CuPtSb in F-43m, no. 216
functional: DFT (LDA)
remark: without LO-TO splitting
top zone-centre optical mode: 185 cm-1

AlS in P6_3mc, no. 186, lattice parameters set to GaS values
functional: r²SCAN+D3(BJ)-ATM
remark: without LO-TO splitting
top zone-centre optical mode: 501 cm-1

rhombohedral GeTe
functional: PW91
remark: without LO-TO splitting
top zone-centre optical mode: 138 cm-1
measured: highest zone-centre phonon 123 cm⁻¹ (rhombohedral, A1 mode, Raman)

In2GaAlAs4 in P-4m2, no. 115, lattice parameters set to In2GaAlSb4 values
functional: SevenNet-l3i5 (machine-learned potential)
remark: without LO-TO splitting
top zone-centre optical mode: 266 cm-1

Hg5S2Se2Te in I-4m2, no. 119
functional: PET-OMAD-S+D3(BJ) (machine-learned potential)
remark: without LO-TO splitting
top zone-centre optical mode: 258 cm-1

Li2AuP in P6_3/mmc, no. 194
functional: PBE+D4
remark: without LO-TO splitting
top zone-centre optical mode: 464 cm-1

cubic SrTiO3 in Pm-3m, +2% biaxial strain in the (001) plane
functional: DFT (LDA)
remark: without LO-TO splitting
top zone-centre optical mode: 562 cm-1
measured: unstrained SrTiO3 (cubic perovskite, Pm-3m): highest zone-centre phonon 546 cm⁻¹ (earlier experimental reports)

wurtzite GaP in P6_3mc, no. 186, biaxially strained by -2% in the (10-10) plane
functional: GFN1-xTB (tight binding)
remark: without LO-TO splitting
top zone-centre optical mode: 336 cm-1
measured: unstrained GaP (F-43m): highest zone-centre phonon 364.2 cm⁻¹ (far-infrared ellipsometry)

Pb2HfZrO6 in P4/mmm, at 6 GPa
functional: MACE-MPA-0+D3(BJ) (machine-learned potential)
remark: without LO-TO splitting
top zone-centre optical mode: 802 cm-1

CdZn3S4 in Amm2, no. 38
functional: PBE+D4
remark: without LO-TO splitting
top zone-centre optical mode: 347 cm-1

Pb2SnZrO6 in P4/mmm, no. 123
functional: SevenNet-0 (machine-learned potential)
remark: without LO-TO splitting
top zone-centre optical mode: 717 cm-1

nitratine (NaNO3) in R-3c, -3% biaxial strain in the (0001) plane
functional: PET-MAD-S 1.6 (machine-learned potential)
remark: without LO-TO splitting
top zone-centre optical mode: 1377 cm-1
measured: NaNO3 (R-3c): highest zone-centre phonon 1384 cm⁻¹ (powder, film, micro-Raman)

Fe2Pt3Pd3 in P4mm, no. 99
functional: EAM (force field)
remark: without LO-TO splitting
top zone-centre optical mode: 224 cm-1

ScAl2BSb4 in P3m1
functional: PET-MAD-S 1.6 (machine-learned potential)
remark: without LO-TO splitting
top zone-centre optical mode: 507 cm-1

Ge2SeTe in P4/mmm, no. 123
functional: DFT (LDA)
remark: without LO-TO splitting
top zone-centre optical mode: 102 cm-1

PtFeNi2 in R3m, no. 160
functional: EAM (force field)
remark: without LO-TO splitting
top zone-centre optical mode: 291 cm-1

NbSb2O6 in Pbca, no. 61
functional: SevenNet-l3i5 (machine-learned potential)
remark: without LO-TO splitting
top zone-centre optical mode: 864 cm-1

chalcopyrite ZnGeAs2 in I-42d, no. 122
functional: PET-OMat-S (machine-learned potential)
remark: without LO-TO splitting
top zone-centre optical mode: 258 cm-1
measured: highest zone-centre phonon 276 cm⁻¹ (room-temperature micro-Raman)

IrNi3Si4 in Pm, no. 6
functional: PET-OMat-S (machine-learned potential)
remark: without LO-TO splitting
top zone-centre optical mode: 422 cm-1

low quartz (SiO2), (0001)-plane biaxial strain: +2%, cell clamped out of plane
functional: DFT (PBEsol)
remark: without LO-TO splitting
top zone-centre optical mode: 1148 cm-1
measured: unstrained SiO2 (P3221): highest zone-centre phonon 1157 cm⁻¹ (1.5 K, infrared reflectivity fit)

hexagonal CrSi2, +2.4% [0001] uniaxial strain, lateral dimensions fixed
functional: DFT (PBE)
remark: without LO-TO splitting
top zone-centre optical mode: 444 cm-1
measured: CrSi2 (P6222): highest zone-centre phonon 456 cm⁻¹ (the highest Raman-active mode, at 295 K, by Raman spectroscopy, on a single crystal)

CdHgSSe in P3m1, no. 156
functional: DFT (r2SCAN)
remark: without LO-TO splitting
top zone-centre optical mode: 255 cm-1

WMoS4, sheet
functional: GFN1-xTB (tight binding)
remark: without LO-TO splitting
top zone-centre optical mode: 433 cm-1

TiSiC2 in P3m1, no. 156
functional: PET-OMat-S (machine-learned potential)
remark: without LO-TO splitting
top zone-centre optical mode: 806 cm-1